Calculated properties

compound & space group & case & method & remark & result & measured \\
\hline
Ni2HfSi2 & I4/mmm & under 10 GPa & WC & - & volume 13 Å³ per atom & - \\
AlGaIn2P3Sb & Cm & - & PBEsol & doubtful: the gap is so narrow that the bands may be inverted & mean electron effective mass 0.08 electron masses & - \\
InZnRbBr6 & P312 & - & PBEsol & - & volume 34 Å³ per atom & - \\
Zr2RuRh & Fm-3m & - & PET-OMAD-S (machine-learned potential) & - & formation energy -0.7 eV per atom & - \\
sudovikovite (PtSe2) & - & uniaxial [11-20] strain of +1.5%, laterally clamped & r2SCAN+D3(BJ) & - & density of states within about 0.2 eV of the Fermi level 0.138 states/eV per atom; energy relative to the unstrained cell 2.631 meV/atom; uniaxial stress, positive in tension 2.660 GPa; mean Fermi velocity 3.412 10⁵ m/s & - \\
Hg2Tl2RbCsS4 & P2 & - & optB88-vdW & - & formation energy -0.7 eV per atom & - \\
ZnTi4 & I4/mmm & - & r2SCAN & - & formation energy -0.1 eV per atom & - \\
AlRhPdTa & I4/mmm & - & optB88-vdW & - & volume 15 Å³ per atom & - \\
AlBa2AsO6 & Fm-3m & - & SevenNet-0 (machine-learned potential) & - & bulk modulus 157 GPa & - \\
PdCaBa & P21/m & - & LDA & - & formation energy -0.5 eV per atom & - \\
PbMgPAs & I212121 & - & WC & - & volume 27 Å³ per atom & - \\
Al5GaSbAs5 & P3m1 & ε_biax = -4.5% in the (0001) plane & HSE06 & - & lowest optical phonon at the zone centre (negative if imaginary) 38.43 cm⁻¹ & - \\
AlCu2Ti & Fm-3m & ε_biax = +2% in the (110) plane & PET-OMAD-S (machine-learned potential) & - & volume 14 Å³ per atom & unstrained AlCu2Ti (Fm-3m): volume 13.66 Å³/atom (diffraction) \\
ZnPt4La & P-6m2 & - & HSE06 & doubtful: it includes the strain energy of another functional's geometry & formation energy -0.9 eV per atom & - \\
ReTaS3Te & P3m1 & - & LDA (VWN) & - & computed band gap 0.0 eV & - \\
GeClBr & C2/m & - & LDA & - & computed smallest direct gap 2.118 eV & - \\
IrWNbO9 & P3m1 & - & PBEsol & - & density of states within about 0.4 eV of the Fermi level 0.349 states/eV per atom & - \\
Y3MgO & Pm-3m & - & vdW-DF3-opt2 & - & bulk modulus 73 GPa & - \\
CdLi2SiSeS2Te & P1 & - & PBEsol & - & static dielectric constant 9 & - \\
CoMn3 & Pm-3m & - & PBEsol+SOC & doubtful & density of states within about 0.4 eV of the Fermi level 1.396 states/eV per atom & - \\
ordered CdS0.5Se0.5 & I41/amd & under 2 GPa & r2SCAN & without LO-TO splitting & highest zone-center phonon frequency 254 cm⁻¹ & - \\
MoTiZr & I4mm & - & r2SCAN & - & volume 18 Å³ per atom & - \\
BiCa2K2As & P4mm & ε_biax = +1.5% in the (001) plane & r2SCAN & without LO-TO splitting & highest zone-center phonon frequency 205 cm⁻¹ & - \\
Pr2CuNi3B4 & C222 & - & PET-OMat-S (machine-learned potential) & - & lowest optical phonon at the zone centre (negative if imaginary) 112.8 cm⁻¹ & - \\